Computed values

compound & symmetry & system & expt. & functional & theoretical electronic band gap [eV] \\
\hline
Ge2S3H2 & R-3 & - & - & BEEF-vdW & 2.6 \\
BaSrSc4O8 & No. 216 & - & - & GW (G0W0 from r2SCAN) & 5.3 \\
IrSbP & No. 14 & (001) plane strained biaxially by +1.6% & - & DFT (LDA) & 1.1 \\
Cu2HgSnS4 & No. 121 & -4.5% [100] uniaxial strain, lateral dimensions fixed & unstrained Cu2HgSnS4 (I-42m): band gap = 0.9 eV (powder, diffuse reflectance) & DFT-PBEsol & 0.0 \\